Calculated properties

Cs2AuH5 (space group I4mm, no. 107) | PET-OMat-S (machine-learned potential) | cell volume per atom 23.9 Å³/atom
A-Gd2O3, +1.12% shear strain between [1-100] and [0001] | rigid-ion Morse (force field) (remark: without LO-TO splitting) | top zone-centre optical mode 497 cm⁻¹; vs experimental value: unstrained Gd2O3 (Ia-3): highest zone-centre phonon = 569 cm⁻¹ (powder, Raman)
Mg2Cd4Se5Te (space group P3m1) | r²SCAN | E_f -0.94 eV/atom
RbAlSi (space group P-6m2) | PET-MAD-S 1.6 (machine-learned potential) | bulk modulus 36 GPa
ZnTe (space group F-43m, no. 216), +1.5% uniaxial strain along [111] | rMS-RPBEl | cell volume per atom 29.4 Å³/atom; vs experimental value: unstrained ZnTe (F-43m): volume = 28.08 Å³/atom (diffraction)
CaRhO6I (space group P312, no. 149) | GGA-PBEsol (remark: doubtful) | hole conductivity effective mass (directional harmonic mean) 2.263 m_e
In2AlGaP3As (space group Cm, no. 8), -1% biaxial strain in the (010) plane | r²SCAN | strain energy Es 2.278 meV/atom | average of the two in-plane principal stresses (tension taken as positive) -1.562 GPa
Mg2CdZnSe4 (space group Cm, no. 8) | MACE-MPA-0 (machine-learned potential) | cell volume per atom 27.0 Å³/atom
WIr2Cu (space group I4/mmm, no. 139) | GGA-PBEsol | elastic tensor component C13 272.5 GPa | elastic tensor component C33 475.1 GPa | elastic tensor component C44 165.4 GPa | Drude plasma energy ħω_p averaged over directions 5.621 eV | in-plane Drude plasma frequency 5.047 eV | ħω_p,c 6.623 eV
ZnIn2SiN4 (space group I-42m, no. 121) | HSE | cell volume per atom 12.7 Å³/atom
Pt7Ni (space group Fm-3m, no. 225), -1% biaxial strain in the (001) plane | GGA-PBEsol | cell volume per atom 14.5 Å³/atom
Hg2Cd2Se3Te (space group P-4m2, no. 115) | WC | min. optical phonon freq. at Γ (imag. as negative) 19.03 cm⁻¹
Al2BP2As (space group I-4m2, no. 119), -0.8% biaxial strain in the (001) plane | r²SCAN | cell volume per atom 17.9 Å³/atom
FrLuTe2 (space group P63/mmc, no. 194) | MS0 | cell volume per atom 39.0 Å³/atom
8H-SiC (space group P63mc, no. 186) | r²SCAN | cell volume per atom 10.3 Å³/atom; vs experimental value: volume = 10.34 Å³/atom (8-layer polytype, diffraction)
PdSiS3 (space group C2/m, no. 12) | r2SCAN+rVV10 | hole conductivity effective mass (directional harmonic mean) 1.381 m_e
InAl2NP2 (space group I-4m2, no. 119) | PET-OMAD-S (machine-learned potential) | min. optical phonon freq. at Γ (imag. as negative) 46.52 cm⁻¹
CsRbZn2Bi2 (space group P-3m1, no. 164) | PET-OMat-S (machine-learned potential) (remark: without LO-TO splitting) | top zone-centre optical mode 147 cm⁻¹
Pd4Ni (space group Immm, no. 71), on the lattice of Rh4Ni | GGA-PBEsol | magnetic moment 0.42 Bohr magnetons per atom
V3TiRh2 (space group P4mm, no. 99) | PET-OMat-S (machine-learned potential) | elastic tensor component C44 71.37 GPa | Poisson's ratio (Hill) 0.364 | isotropic aggregate VP 5.719 km s⁻¹ | isotropic aggregate VS 2.647 km s⁻¹ | θD^el 367.8 K
BaMg4Sn2Si (space group P4/mmm, no. 123) | GGA-PBEsol | bulk modulus 46 GPa
Ba3NiO4 (space group R-3c), +2.4% uniaxial strain along [11-20] | GGA-PBEsol | magnetic moment 0.25 Bohr magnetons per atom
Rb2Sc2F4BrCl3 (space group I4mm, no. 107) | GGA-PBEsol | bulk modulus 43 GPa
Si7C (space group Amm2), -3% biaxial strain in the (010) plane | MS0 | theoretical E_gap 0.00 eV
Hg5S4Te (space group R3m) | r²SCAN | mass density 7.517 g/cm3 | nearest-neighbor distance averaged over all atoms 2.589 Å | a 4.277 Å | c-axis lattice parameter 52.65 Å | mean distance between the mercury site and the 4 closest atoms 2.628 Å
TiZrCrRu (space group P4mm) | GGA-PBEsol | elastic tensor component C12 103.3 GPa | elastic tensor component C13 104.8 GPa | elastic tensor component C33 289.8 GPa | elastic tensor component C44 61.98 GPa | largest local magnetic moment (spin contribution) 1.355 μB | Poisson's ratio (Hill) 0.308
BaCuSn (space group P4/nmm, no. 129), on the lattice of CaCuSn | HISS+SOC | theoretical E_gap 0.00 eV
Na6Al2As3P (space group Cm, no. 8) | r2SCAN+D4 | E_f -0.64 eV/atom
Y2CoPdC (space group P4/mmm, no. 123) | GGA-PBEsol | bulk modulus 127 GPa
MgIn2Se4 (space group I-42m, no. 121), +1.6% biaxial strain in the (110) plane | WC (remark: without LO-TO splitting) | top zone-centre optical mode 277 cm⁻¹
TiTa2Si2 (space group P4/mbm, no. 127) | WC (remark: doubtful: it includes the strain energy of another functional's geometry) | E_f -0.71 eV/atom
In4AlP4As (space group Imm2), +3% biaxial strain in the (010) plane | r2SCANh | theoretical minimum direct band gap 1.292 eV | strain energy Es 19.68 meV/atom | average of the two in-plane principal stresses (tension taken as positive) 4.095 GPa